Calculated properties

* WMoSe2S2 (P-6m2): hybrid DFT (HSE06) calculated largest E_g near the Fermi energy 1.513 eV, calculated electronic gap between occupied and empty levels 1.513 eV [experimental value: WMoSe2S2 (alloy, P63/mmc): optical gap 1.74 eV (nanostructure, UV-Vis absorbance)]